optB86b-vdW gives rock-salt LaP (space group Fm-3m) a volume of 27 Å³/atom. Experiment gives it a volume of 27.34 Å³/atom (diffraction). r2SCAN+rVV10 gives Sr3Cr2O8 (space group R-3m) a calculated band gap of 0.0 eV. PBE0 gives B2 CsCl a lattice constant a of 4.169 Å. When it is measured, a = 4.12 Å. HSE06, Reuss's bound, as under hydrostatic pressure gives KAl3(SO4)2(OH)6 (space group R-3m) a bulk modulus of 47 GPa. DD-RSH-CAM gives Ba3Er2P4S16 (space group Pbcn) (on the r2SCAN structure) (remark: 4f levels left out) a calculated least direct gap of 4.16 eV. PBE0 predicts that C11b MoSi2 has an isotropic shear modulus of 209 GPa, an isotropic Young's modulus of 482 GPa, an isotropic Poisson's ratio of 0.155, an elastic constant C11 of 455 GPa, an elastic constant C12 of 121 GPa and an elastic constant C13 of 96.1 GPa. Measurements on MoSi2 (I4/mmm) find a shear modulus of 166.5 GPa (tetragonal, about 96% dense, 6.041 g/cc), a Young's modulus of 400 GPa (298 K), a Poisson's ratio of 0.165 (tetragonal), a C11 of 417 GPa, a C12 of 104.2 GPa and a C13 of 83.8 GPa. PBE0 gives K3Ta2AsSe11 (space group Cc) a formation energy of -0.8 eV/atom. r2SCAN+D4 predicts that Pb3Bi(PO4)3 (space group Cc) has a lattice constant a of 10.425 Å, a lattice constant b of 14.713 Å, a lattice constant c of 9.007 Å and a cell angle β of 125.24 degrees. r2SCAN+D3 predicts that YAG (Y3Al5O12) (space group Ia-3d) has an elastic constant C33 of 343 GPa, an elastic constant C44 of 116 GPa and an elastic constant C66 of 116 GPa. In experiments on it, the C44 is 115 GPa (cubic). AM05 gives SmAlO3 perovskite an isotropic shear modulus of 116 GPa, an isotropic Young's modulus of 290 GPa, an isotropic Poisson's ratio of 0.246, an elastic constant C11 of 286 GPa, an elastic constant C12 of 107 GPa and an elastic constant C13 of 117 GPa. Measurements on it find a shear modulus of 123 GPa (perovskite, isotropic aggregate value). r2SCAN0 predicts that Gd3Ga5O12 (space group Ia-3d) has a calculated least direct gap of 6.45 eV. As measured, it has a band gap of 5.7 eV (garnet, 298 K). r2SCAN0 gives Ba4B11O20F (space group Cmc21) (on the r2SCAN structure) a calculated band gap of 7.7 eV.